DFT results

SnZr2 (P4/nmm, no. 129) by isotropic Eliashberg theory in PBEsol -> superconducting critical temperature Tc from the isotropic Eliashberg equations 0.6 K
PbFCl-type strontium fluorochloride by DFT-HSE06 -> calculated electronic band gap 7.36 eV
hexagonal lanthanum oxysulfide by r2SCAN with independent particles and G0W0's gap, where absorption reaches 1 per μm (remark: by direct transitions alone, 0.89 eV above the indirect gap) -> threshold energy hν for an absorption coefficient of 1 per micron 5.59 eV
CdO6Pt3 (Cmmm, no. 65) by a calculation of effective masses (r2SCAN on HSE06's structure, without spin-orbit coupling) -> avg. mh* 0.84 m_0, electron density-of-states effective mass 4.38 m_0, lightest principal electron mass 1.90 m_0, maximum directional electron effective mass 3.94 m_0, energy of the next band above the CBM at the same k-point, relative to the CBM 0.59 eV, hole DOS mass 6.51 m_0
ZrSnS4 (P-3m1) by r2SCAN+rVV10 -> ΔEf -1.16 eV/atom
lithium metaborate (I-42d, no. 122) by r2SCAN+rVV10 -> net magnetization 0.00 μ_B/atom
Al2B4Sc (Immm, no. 71) by r2SCAN with the coupling to phonons -> γ (r2SCAN) 1.94 mJ/(mol K²)
Nb4TaTe4 (P-1, no. 2) by DFT-r2SCAN -> V/N 22.9 Å³ per atom
AsITe (P21/m, no. 11) by r2SCAN+D4 -> electron density-of-states effective mass 0.50 m_0, minimum energy separation to the next conduction band for states near the CBM 0.71 eV, lightest principal electron mass 0.20 m_0, maximum directional electron effective mass 0.74 m_0, energy of the next band above the CBM at the same k-point, relative to the CBM 0.87 eV, hole DOS mass 3.28 m_0
RuTh3 (C2/m, no. 12) by DFT-r2SCAN -> V/N 28.0 Å³ per atom
CsTaB2O6 (Pmn21) by DFT-r2SCAN -> ΔEf -2.79 eV/atom
CsHgI6Sc (F-43m, no. 216) by r2SCAN+rVV10 -> maximum eigenvalue of the hole effective-mass tensor 1.21 m_0, splitting between the top two valence bands at the VBM 0.00 eV, minimum energy separation to the next conduction band for states near the CBM 1.79 eV, smallest energy separation to the next band among states near the valence band maximum 0.00 eV
LuPtRuSc (F-43m, no. 216) by DFT-r2SCAN -> ρph(300 K) along the best-conducting direction (r2SCAN) 3.94 uOhm cm, resistivity ratio of the least conductive to the most conductive direction at the r2SCAN level 1, Ziman resistivity ρe-ph at T = 77 K (r²SCAN) 0.66 uOhm cm, temperature coefficient of resistivity (TCR) due to electron-phonon scattering at 300 K, calculated with r2SCAN 0.36 % per K, Drude relaxation time at 300 K 66.5 fs, plasma energy ħω_p (r2SCAN) 4.32 eV
AuCaSb (P63mc, no. 186) by r2SCAN+rVV10 -> net magnetization 0.00 μ_B/atom
B2 TlTm by PBEsol, quasi-harmonic to first order -> average linear thermal expansion coefficient from 300 to 1000 K calculated with PBEsol 17.7 ppm/°C, αL (directional mean, 300 K, PBEsol) 17.5 ppm/°C, average Grüneisen parameter at 300 K (PBEsol) 2.01
pyrargyrite (Ag3SbS3) (R3c) by DFT-HSE06 -> calculated electronic band gap 1.65 eV [observed: band gap 1.8 eV (pyrargyrite)]
AuScSi (P63mc, no. 186) by DFT-r2SCAN -> V/N 17.8 Å³ per atom [observed: AuScSi (P-6m2): volume 17.42 Å³/atom (diffraction)]
Ga4GeV2 (P4/mbm, no. 127) by r2SCAN+rVV10 -> calculated electronic band gap 0.00 eV
CuGa2Zn (P4/mmm, no. 123) by DFT-r2SCAN -> ΔEf 0.06 eV/atom
CuRbS4Y2 (Cmcm, no. 63) by r2SCAN+rVV10 -> effective mass of electrons 0.67 m_0
CeHgN2 (R-3m), temperature: 300 by Boltzmann equation in PET-OMat, on a structure that the potential relaxed and DFT didn't -> coherence (tunnelling) conductivity normalised to total κL at 300 K (BTE, MLIP force constants) 1 %, 4ph share of the total scattering rate of heat-carrying phonons at 300 K (phonon BTE with an ML potential) 12 %, MFP below which phonons contribute 50% of κ_lat at 300 K (ML potential, BTE) 72.0 nm
Ba3S5Te2Zr2 (I4/mmm, no. 139) by r2SCAN+rVV10 -> V/N 28.7 Å³ per atom
BaSr2TiO5 (P4/mmm) by DFT-r2SCAN -> high-frequency dielectric constant 4.33, min. optical phonon freq. (Γ point) 72 cm⁻¹, top of the phonon spectrum at Γ with the LO–TO correction applied 682 cm⁻¹, mean polar phonon frequency 108 cm⁻¹
Ga5PdSr3 (P-62m, no. 189) by DFT-PBEsol -> ΔEf -0.53 eV/atom
AlNbO6PbSr (Imm2, no. 44) by DFT-HSE06 -> calculated electronic band gap 0.16 eV
BaCRh2 (P4/mmm, no. 123) by DFT-r2SCAN -> density ρ 7.25 g/cc, E_compound − E_competing phases -26 meV atom⁻¹, energy of cohesion 5.30 eV/atom, total density of states (TDOS) at EF 0.31 per eV per atom
MgAg3 (P63/mmc) by DFT-r2SCAN -> net magnetization 0.00 μ_B/atom
LiO5S2Ti2Y2 (Immm, no. 71) by DFT-r2SCAN -> minimum plasma energy over polarizations 0.27 eV, α_sol (flat surface) 79 %, negative of the ratio of the real to the imaginary part of the permittivity at 633 nm 0.00, R(633 nm) 13 %, visible light transmission (VLT) at 10 nm film thickness 93 %, absolute reflectance anisotropy between polarizations at 633 nm 3 points
tantalum pentoxide (I-4m2, no. 119) by DFT-r2SCAN -> net magnetization 0.00 μ_B/atom
ScMgCu4 (F-43m) by DFT-PBE -> net magnetization 0.00 μ_B/atom
Ca2ScP2F (P-3m1) by G0W0@r2SCAN -> smallest direct energy gap from single-shot GW with r²SCAN orbitals and eigenvalues 1.60 eV, ΔEg (direct minus fundamental, G0W0 from r²SCAN) 0.35 eV
WI2F6 (Cmmm) by DFT-r2SCAN -> minimum plasma energy over polarizations 0.02 eV, α_sol (flat surface) 51 %, negative of the ratio of the real to the imaginary part of the permittivity at 633 nm 3.25, R(633 nm) 36 %, absolute reflectance anisotropy between polarizations at 633 nm 90 points